DFT results

[r²SCAN] monoclinic HfTa5C5 [C2/m], isolated Y solute atom: heat of solution of Y = 0.13 eV, heat of solution of Y at saturation = 0.48 eV, change of volume by one atom of Y = 8.4 Å³
[the study of doping limits (r2SCAN, against HSE06's band edges)] monoclinic Ga2Ge2O7 [C2/c]: p-type doping limit above the valence-band top = 2.21 eV, n-type doping limit below the conduction-band bottom = 0.25 eV
[r2SCAN+rVV10] AgCd2AlSe2S2 [Cm]: calculated least direct gap = 1.03 eV
[r²SCAN] cubic tungsten [Pm-3n]: bulk modulus = 316 GPa; vs observed: W (bcc, Im-3m): bulk modulus = 323.2 GPa
[r²SCAN] Na2BiO3 [C2/c]: formation energy = -1.5 eV per atom
[r2SCAN+rVV10] trigonal Co2PtTe6 [P-31m]: formation energy = -0.3 eV per atom
[r²SCAN] cubic VRh3 (211) surface [Pm-3m]: surface energy = 2.8 J/m²
[a hybrid's calculation of manganese's light (HSE06 ΔSCF on r2SCAN+U's structure, scaled to measurement)] Zn2InPN4 [Pc]: energy of Mn²⁺'s emission = 2.058 eV
[r²SCAN] orthorhombic magnesium sesquicarbide [Pnnm]: density = 2.24 g/cm³, energy above competing phases = 59 meV/atom, cohesive energy = 5.19 eV/atom; vs observed: density = 2.21 g/cm³ (X-ray density)
[r²SCAN] orthorhombic Y2RhSi [Amm2]: formation energy = -0.9 eV per atom
[r2SCAN+rVV10] Ti7Bi [Cmmm]: volume = 18 Å³ per atom
[r²SCAN] tetragonal Cr3Pt12Al [P4/mmm]: formation energy = -0.4 eV per atom
[r²SCAN] hexagonal TiAuAl [P6_3/mmc]: formation energy = -0.6 eV per atom
[r²SCAN] tetragonal Mn6RhPt [P4/mmm]: elongation of the equilibrium shape = 1, flatness of the equilibrium shape = 1.05, mean surface energy of the equilibrium shape = 1.758 J/m², formation energy of a 5 nm particle = -0.190 eV per atom, sphericity of the equilibrium shape = 0.93
[r²SCAN] tetragonal BaMnRuP2 [P4/nmm]: shear modulus = 42 GPa, Young's modulus = 107 GPa
[r²SCAN] SrPtGe2 [Immm]: density = 8.44 g/cm³, energy above competing phases = 34 meV/atom, cohesive energy = 4.56 eV/atom, states at Fermi level = 0.34 per eV per atom
[r2SCANh] monoclinic LaLu6In5O18 [Cm]: volume = 14 Å³ per atom
[r²SCAN] hexagonal ZrCoGa (30-32) surface [P-62m]: work function = 4.0 eV
[r²SCAN] orthorhombic K2MgS2 [Ibam]: density = 2.00 g/cm³, energy above competing phases = -35 meV/atom, cohesive energy = 3.38 eV/atom
[r²SCAN] tetragonal CuBe2InS4 (111) surface [I-42m] (remark: may be polar): surface energy = 0.7 J/m²
[r2SCAN+rVV10, for its lowest face] tetragonal CuGa5Te8 [P-42m]: surface energy = 0.37 J/m², ionisation energy of the face = 4.90 eV
[r²SCAN] orthorhombic DyCoGa [Pnma]: formation energy = -0.5 eV per atom
[rev-vdW-DF2] ScGaTe3 [Cmc21]: density = 5.33 g/cm³, energy above competing phases = 19 meV/atom
[the study of adsorption in BEEF-vdW (on RPBE's structures)] rhombohedral Rh3Tl2S2 (0001) surface [R-3m]: spread of the adsorption energy of H over BEEF-vdW's ensemble = 0.09 eV, spread of the adsorption energy of S over BEEF-vdW's ensemble = 0.17 eV, spread of the adsorption energy of H less that of S over BEEF-vdW's ensemble = 0.14 eV